Formula & Symmetry & Case & Method & Remark & Result & measured \\
\hline
PtCuW2 & Pmm2, no. 25 & on the lattice of W2IrPt & PBEsol & - & near-Fermi-level density of states (DOS, window half-width ≈ 0.2 eV) 0.536 states/eV per atom; Fermi velocity averaged over the Fermi surface 3.938 10⁵ m/s & - \\
C & Fd-3m & +0.75% biaxial strain in the (111) plane & HSE06 & - & calculated band gap 5.3 eV & unstrained C (diamond, Fd-3m): band gap = 5.6 eV \\
NbP & I41md & +1% biaxial strain in the (001) plane & MS2 & - & calculated band gap 0.0 eV & unstrained NbP (I41md): band gap = 0 eV (a metal, no gap) \\
Mg2CoF6 & P-31c & - & PBE+U & - & lattice constant a 5.139 Å; c-axis lattice parameter 8.928 Å & - \\
MgZn3O4 & R-3m & - & PBE & - & C33 287.6 GPa; C44 56.17 GPa & - \\
NbTaLuLaO8 & P2, no. 3 & -1% biaxial strain in the (010) plane & PBEsol & - & cell volume per atom 13 A^3/atom & - \\
PbTiCSn & P3m1, no. 156 & - & rev-vdW-DF2 & - & ρ_calc 7.508 g/cm³; average nearest-neighbor distance 2.398 Å; lattice constant a 3.431 Å; c-axis lattice parameter 25.10 Å; first-shell ⟨d⟩ at the Ti site 2.029 Å & - \\
ZrWMo2N4 & P-3m1 & - & RPBE & - & near-Fermi-level density of states (DOS, window half-width ≈ 0.2 eV) 0.378 states/eV per atom & - \\
WNb & Cmmm, no. 65 & -1.5% uniaxial strain along [010] & optB88-vdW & - & softest optical mode frequency at q = 0 (negative if unstable) 156.3 cm^-1 & - \\
Fe2PtNi & P2/m & - & RPBE & - & net spin moment 1.6 μ_B/atom & - \\
Pd2TiTaSi4 & Pm, no. 6 & at 2.5 GPa & MACE-MPA-0 (machine-learned potential) & - & cell volume per atom 15 A^3/atom & - \\
Mo3Se5Te & - & isolated sheet & vdW-DF-cx & doubtful & valence band maximum below the vacuum level 5.3 eV & - \\